Calculated properties

Crystal  Space group  System  lab value  Method  Theoretical minimum direct band gap [eV]
Rb2TiBr6  I4/m, #87  -  -  DFT-HSE06  2.679
MgZn5Se2Te4  P3m1, #156  -  -  DD-RSH-CAM  2.142
K2NaInI4  P2/m, #10  -  -  DFT-PBEsol  2.696
Cd3ZnS2Te2  Pmm2, #25  -  -  GW (G₀W₀@r²SCAN)  1.470
CsRb2Bi  Fm-3m, #225  -  -  DFT-PBEsol  0.444
RaSrPd2O6  P3m1, #156  -  -  DFT-r2SCAN  2.025
rhombohedral NaN3  -  -  -  DFT-HSE06  5.900
R-Nb2O5  -  uniaxial [010] strain of -2%  unstrained Nb2O5 (orthorhombic T-phase, Pbam): band gap 3.42 eV (powder, UV-vis spectroscopy)  GW (G₀W₀@r²SCAN)  4.458